First-principles data

tetragonal rubidium lithium scandium iodide (Rb2LiScI6) (space group I4/m) | r2SCAN+rVV10 | mean atomic volume: 38.1 Å3/atom
monoclinic MnNaO2 | PBE | mean atomic volume: 10.8 Å3/atom [experiment: volume = 10.70 Å³/atom (diffraction)]